First-principles data

r2SCAN + Landauer transport run on fcc Ir Σ5 (210)[001] symmetric tilt grain boundary with Ag segregant, substituting for Ir, 3.03 solute atoms per nm² (remark: this method missed its lab check on pure metals' clean boundaries; may not be converged) finished: segregation-induced change in GB specific resistance = 0.141 fΩ m², area-normalized resistance = 0.596 fΩ m², mean electron reflection probability = 55.0 %, Landauer–Büttiker conductance per unit area = 0.9222 ×10¹⁵ S/m²
detailed balance with unit sticking on rev-vdW-DF2 run on Co(CH2CHCH2)(CO)3 adspecies on the Si termination of CoSi2(111) (remark: this method missed its lab check on binding energies; an adsorbed state has a lower form, perhaps behind a barrier) finished: log₁₀ of the desorption rate coefficient in s⁻¹ at 200 °C = 11.9, log₁₀ of the desorption rate coefficient in s⁻¹ at 300 °C = 12.8, log₁₀ of the desorption rate coefficient in s⁻¹ at 400 °C = 13.3
r²SCAN run on orthorhombic Ru5Si3 (Pbam), r2SCAN structure, axes c < a < b finished: (ρ₀λ)_a, constant mean free path = 19.6 ×10⁻¹⁶ Ω m², ρ₀λ product along b (constant mean free path approximation) = 23.5 ×10⁻¹⁶ Ω m², ρλ along the c axis at constant λ = 10.1 ×10⁻¹⁶ Ω m², ρλ product (constant mean free path, from the direction-averaged conductivity) = 15.6 ×10⁻¹⁶ Ω m²
transition-state theory on ωB97M(2)//PBE0-D3(BJ) run on gas-phase reaction SiHCl3 + NH3 → SiCl3(NH2) + H2 (remark: not checked against measurements; the barrier from the reactants' complex may be much higher) finished: lg(k′/s⁻¹) at 200 °C and 100 Pa coreactant partial pressure, pseudo-first-order = -15.3, lg(k′/s⁻¹) at 300 °C and 100 Pa coreactant partial pressure, pseudo-first-order = -12.2, lg(k′/s⁻¹) at 400 °C and 100 Pa coreactant partial pressure, pseudo-first-order = -9.9
PBEsol run on Ruddlesden-Popper Ca3Zr2O7, (001) film at +2% biaxial strain, space group Cmc21, the ideal Ruddlesden-Popper cell's axes a ≤ b (remark: the same calculation in PBEsol on the r2SCAN+rVV10 structure missed its lab check) finished: electronic contribution to the permittivity along a = 4.40, ε∞ along b = 4.40, optical dielectric constant along the c axis = 4.26
r2SCAN on r2SCAN+rVV10 geometries run on gaseous dichlorodioxotungsten (WO2Cl2), O atom (bonded to W; one of 2 alike), isolated molecule finished: Q_Bader of O (ground state) = -0.81 e, Bader charge of O with the core hole (hole charge included) = -0.49 e
r2SCAN + a Boltzmann size-effect model run on orthorhombic rhodium monosilicide (Pnma), (010) top surface, current in that plane and perpendicular to [100], single crystal with fully diffuse surfaces (remark: not checked against measurements; its bulk resistivity comes from a calculation that missed its lab check) finished: thin-film resistivity at 295 K and 5 nm thickness = 104 μΩ-cm, thin-film resistivity at 295 K and 10 nm thickness = 86.0 μΩ-cm, thin-film resistivity at 295 K and 20 nm thickness = 76.9 μΩ-cm
r²SCAN run on tetragonal YAgSb2 (P4/nmm) finished: lattice constant a = 4.285 angstrom, cell parameter along the c axis = 10.737 angstrom; vs experiment: a = 4.276, c = 10.48 Å (polycrystal, quoted from Sologub et al.)
HSE06 (relaxed in HSE06) run on substitutional F on the O site in amorphous In-Zn-O (In:Zn = 1:3), at an O site originally bonded to Zn at 1.99 Å, Zn at 2.02 Å, In at 2.13 Å, In at 2.30 Å (remark: a learned potential made the glass; not checked against measurements; one site in one model) finished: Ec − ε(+1/-1) = -0.72 eV
PBE0-D3(BJ) run on the gas-phase reaction MoF6 + H2 → MoHF5 + HF finished: modulus of the imaginary harmonic frequency of the transition structure = 945 1/cm, interatomic distance of the breaking hydrogen-hydrogen bond in the transition structure = 0.952 angstrom, r‡(Mo···F), breaking = 2.107 angstrom, interatomic distance between fluorine and hydrogen in the transition state, for the bond that forms = 1.211 angstrom, interatomic distance between molybdenum and hydrogen in the transition state, for the bond that forms = 1.877 angstrom
transition-state theory on optB88-vdW//r2SCAN+rVV10 run on amorphous Al2O3 with 7.2 OH/nm², reaction aniline → NHPh* + H* (by N-H scission), 1.11 nm² cell, gas at 10 Pa (remark: r2SCAN+rVV10 missed its lab check on sticking probabilities; one patch of a glass that a learned potential made; other bonds change too; the slab has a lower form; with estimated vibrations) finished: log10 of the first-order rate constant for reaction of the adsorbed species, in s⁻¹, at 250 °C = 0.6
B2GP-PLYP-D3(BJ)//ωB97X-D3(BJ) run on NbBr2⁺ formation from gas-phase NbBr3 (e⁻ + NbBr3 → NbBr2⁺ + Br + 2e⁻) (remark: not checked against measurements) finished: 0 K thermochemical threshold energy = 11.55 eV
transition-state theory with Eckart tunneling on PW6B95-D3(BJ)//ωB97X-D3(BJ) run on oxidative addition Ir(acac)(CO)2 (g) + CH3OH (g) → IrH(CH3O)(acac)(CO)2 (g), acac: acetylacetonate (remark: the same calculation in ωB97M-V missed its lab check on rates; may be far slower at low pressure) finished: log₁₀[k∞(100 °C)/(cm³ molec⁻¹ s⁻¹)] = -38.9, log₁₀[k∞(200 °C)/(cm³ molec⁻¹ s⁻¹)] = -33.8, log₁₀[k∞(300 °C)/(cm³ molec⁻¹ s⁻¹)] = -30.3, log₁₀[k∞(400 °C)/(cm³ molec⁻¹ s⁻¹)] = -27.9
ωB97M-V//ωB97X-D3(BJ) run on gas-phase oxidative addition of HCl to Pt(CH3)2(CO)2 to form PtH(CH3)2Cl(CO)2 finished: ratio of the Eckart tunneling-corrected to the uncorrected rate constant for the highest TS at 100 °C = 1.6, ratio of the Eckart tunneling-corrected to the uncorrected rate constant for the highest TS at 200 °C = 1.3, ratio of the Eckart tunneling-corrected to the uncorrected rate constant for the highest TS at 300 °C = 1.2, ratio of the Eckart tunneling-corrected to the uncorrected rate constant for the highest TS at 400 °C = 1.2
r2SCAN+rVV10 run on amorphous SiO2 with 4.1 OH/nm², reaction [C2H3O2]* + Zr(NMe2)4 → NMe2* + [C2H3O2]Zr(NMe2)3 (Zr(NMe2)4 = tetrakis(dimethylamido)zirconium) at a full inhibitor layer of acetic acid (bound by AcOH + OH* → C2H3O2* + H2O; 3.4 per nm²), 1.45 nm² cell (remark: not checked against measurements; one patch of a glass that a learned potential made; the slab has a lower form) finished: energy change of reaction from isolated reactants to adsorbed products = -1.58 eV, reaction energy from the separated reactants to the separated products = -0.60 eV
B2GP-PLYP-D3(BJ)//ωB97X-D3(BJ) run on the gas-phase ion-pair formation e⁻ + InMe3(C2H4) → InMe3⁻ + C2H4⁺ + e⁻ (remark: not checked against measurements) finished: 0 K thermochemical threshold energy = 10.36 eV
HSE06 run on an adatom of Ni on free-standing monolayer 1T-HfS2 (remark: depends on the cell's size; such values missed their lab check) finished: acceptor ionization energy (0/-1) = 2.28 eV, Ec − ε(0/-1) = -0.10 eV, (0/-1) charge transition level relative to the vacuum level = -4.78 eV
rev-vdW-DF2 run on conversion of adsorbed CHC and adsorbed oxygen into adsorbed C2 and adsorbed OH on Cu(111) finished: d(C–H) at the transition state for the bond being cleaved = 1.40 angstrom, H-O separation at the saddle point for the nascent bond = 1.24 angstrom, magnitude of the TS imaginary frequency with the slab atoms held fixed = 1404 1/cm, net adsorbate charge at the transition state from Bader analysis = -1.47 e, zero-point energy correction to the forward activation energy = -0.13 eV
BEEF-vdW on rescaled rev-vdW-DF2 geometries run on N migration (inward) at RuAl(100) (Al termination), the most weakly bound atom of an adsorbed layer of 9.8 N atoms/nm² (7 per cell), with the others left on the surface, from its most stable site on the surface to that up to 2.15 Å deep (remark: not checked against measurements) finished: overall barrier height excluding zero-point energy = 3.36 eV
r2SCAN+rVV10 run on Ti(OiPr)4 adsorbed on bare W(110), coverage 0.67 per nm², intact finished: surface distortion energy = 0.57 eV, adsorbate contribution to the deformation energy = 4.14 eV, interaction energy between the deformed adsorbate and the deformed surface = -8.57 eV, nonlocal correlation contribution to the adsorption energy (dispersion) = -1.52 eV
r2SCAN molecular dynamics run on initially clean Si(100)-p(2×2) (asymmetric dimers) with 13.5 F/nm² added, recoil ejection of SiF3 from the surface, kick along the outward normal to the group SiF3 as a whole, which has 1 Si-Si bond to the surface and whose Si lies 1.24 Å below the highest atom, 1.18 nm² cell at 0 K, one trajectory after a recoil of 4.865 eV finished: F_restoring on SiF3 at t = 264.44 fs = -0.03 eV/Å
transition-state theory on optB88-vdW//r2SCAN+rVV10 run on bare Mo(110), reaction MoCl5 → MoCl4* + Cl* at a full inhibitor layer of 1,2,4-triazole (bound by triazole → C2H3N3*; 2.6 per nm²), less one molecule per cell,, 1.54 nm² cell, gas at 10 Pa (remark: not checked against measurements; an upper limit; with estimated vibrations) finished: log10 of the reactive sticking probability at 400 °C = 0.0
ωB97M-V//ωB97X-D3(BJ) run on gas-phase dissociation GaH3(py) → GaH2(py) + H, py: pyridine (remark: not checked against measurements) finished: bond strength (BDE, 0 K) = 3.47 eV
PBEsol + Boltzmann transport with a constant relaxation time run on Li3Au (Fm-3m), r2SCAN structure (remark: the same calculation in r2SCAN missed its lab check on Hall coefficients for a constant mean free path; the lattice has imaginary phonons at 295 K in one or more functionals; the mean Hall coefficient's sign depends on the scattering that is assumed) finished: ordinary RH at 295 K (low-field limit, negative if electron-like) = 0.811 ×10⁻¹⁰ m³/C